Calculated properties

(010)-oriented ordered Na0.5Li0.5AlO2 surface (space group #12), film thickness 7.1 Å by PBEsol -> ionization potential (IP) 5.30 eV
(100)-oriented t-hafnium oxide surface, film thickness 3.6 Å by rVV10 -> ionization potential (IP) 6.31 eV
titanium dioxide (TiO2) (space group #62), (001) face, film thickness 9.1 Å by PBE -> ionization potential (IP) 6.57 eV; vs measured: TiO2 (P42/mnm): ionisation energy 7.36 eV (single crystal, (001) face, photoelectron spectroscopy)
(11-20)-oriented ordered Cd0.5Zn0.5Te surface (space group #156), film thickness 8.8 Å by r2SCAN -> ionization potential (IP) 5.64 eV